Computed values

PbZn3S3Te (R3m, rhombohedral) was studied in DFT-PBEsol, where its V/N equals 23.6 Å^3/atom.
Ag2CuInS4 (Ama2, orthorhombic) was studied in DFT-PBEsol, where its V/N equals 21.3 Å^3/atom.
C4H12Ag2N4O8Pt (P21/c, monoclinic) was studied in HSE06+D3, where its V/N equals 10.6 Å^3/atom. When it is measured, the volume is 10.39 Å³/atom (120 K, diffraction).
SrCaSnPbTe4 (P2/m, monoclinic) (uniaxial strain ε = +3% along [010]) was studied in PET-MAD-S 1.6 (machine-learned potential), where its V/N equals 34.9 Å^3/atom.
UOsB4 (Cmmm, orthorhombic) was studied in DFT-r2SCAN, where its V/N equals 10.1 Å^3/atom.
Ta2FeSi2 (P4/mbm, tetragonal) (2 GPa) was studied in mBEEF, where its V/N equals 13.6 Å^3/atom.
UCu2P2 (P-3m1, trigonal) (+1.5% equibiaxial strain in (10-10)) was studied in DFT-PBEsol, where its V/N equals 16.4 Å^3/atom.
BaTiP2 (Cmcm) was studied in DFT-r2SCAN, where its V/N equals 24.5 Å^3/atom.